Computed values

Q: What does DFT (r2SCAN) give for Ba4Co2O9 in P-3m1 (remark: the magnetic order is undecided)?
A: The site magnetic moment (max.) is 1.41 μ_B and the magnetic polarization J is 0.00 T.

Task: estimate the DFT (r2SCAN) result for Hf2CuAl3 in R-3m (remark: the magnetic order is undecided).
Answer: site magnetic moment (max.) 0.18 μ_B, magnetic polarization J 0.07 T, magnitude of the spin polarization at the Fermi level 17 % and ferromagnetic stabilization energy relative to the lowest competing magnetic order 3 meV per magnetic atom

Q: What does DFT (r2SCAN) give for Sc$_{2}$Ti$_{2}$N$_{3}$ in I4/mmm?
A: The site magnetic moment (max.) is 0.28 μ_B, the magnetic polarization J is 0.00 T, the magnitude of the spin polarization at the Fermi level is 0.00 % and the ferromagnetic stabilization energy relative to the lowest competing magnetic order is -4 meV per magnetic atom.

Q: What does DFT (r2SCAN) give for Ca$_{4}$Os$_{6}$O$_{19}$ in I23?
A: The site magnetic moment (max.) is 0.59 μ_B, the magnetic polarization J is 0.00 T and the ferromagnetic stabilization energy relative to the lowest competing magnetic order is -20 meV per magnetic atom.

Task: estimate the DFT (r2SCAN) result for C14 Laves phase ThMn2 in P63/mmc.
Answer: site magnetic moment (max.) 3.81 μ_B, magnetic polarization J 0.03 T, magnitude of the spin polarization at the Fermi level 1 % and ferromagnetic stabilization energy relative to the lowest competing magnetic order -136 meV per magnetic atom

Q: What does hybrid DFT (HSE06) give for Bi$_{2}$NiO$_{6}$ in P4$_{2}$/mnm?
A: The site magnetic moment (max.) is 1.72 μ_B, the magnetic polarization J is 0.00 T and the ferromagnetic stabilization energy relative to the lowest competing magnetic order is -8 meV per magnetic atom.

Task: estimate the DFT (r2SCAN) result for GdZnIn2 in C2/m (remark: the magnetic order is undecided).
Answer: site magnetic moment (max.) 7.22 μ_B, magnetic polarization J 0.00 T, magnitude of the spin polarization at the Fermi level 0.00 % and ferromagnetic stabilization energy relative to the lowest competing magnetic order -1 meV per magnetic atom

Q: What does r2SCAN+U give for Li4NiSb2O8 in P21/c (remark: the magnetic order is undecided)?
A: The site magnetic moment (max.) is 1.67 μ_B, the magnetic polarization J is 0.12 T and the ferromagnetic stabilization energy relative to the lowest competing magnetic order is 0.0 meV per magnetic atom.

Q: What does DFT (r2SCAN) give for La$_{6}$FePb$_{2}$ in Fm$\bar{3}$m?
A: The site magnetic moment (max.) is 0.09 μ_B, the magnetic polarization J is 0.01 T and the magnitude of the spin polarization at the Fermi level is 2 %.

Q: What does DFT (r2SCAN) give for Sm$_{6}$NpO$_{12}$ in R$\bar{3}$ (remark: 4f moments left out; the magnetic order is undecided)?
A: The site magnetic moment (max.) is 1.03 μ_B, the magnetic polarization J is 0.04 T and the ferromagnetic stabilization energy relative to the lowest competing magnetic order is 0.0 meV per magnetic atom.

Q: What does DFT (r2SCAN) give for double perovskite NaLa$_{2}$OsO$_{6}$?
A: The site magnetic moment (max.) is 1.36 μ_B, the magnetic polarization J is 0.00 T and the ferromagnetic stabilization energy relative to the lowest competing magnetic order is -12 meV per magnetic atom.

When NaVO2 (C2/m) is measured, the ordered moment is 0.98 μB (powder, for V).
Q: What does r2SCAN+U give for NaVO2 in R-3m?
A: The site magnetic moment (max.) is 1.52 μ_B, the magnetic polarization J is 0.00 T and the ferromagnetic stabilization energy relative to the lowest competing magnetic order is -45 meV per magnetic atom.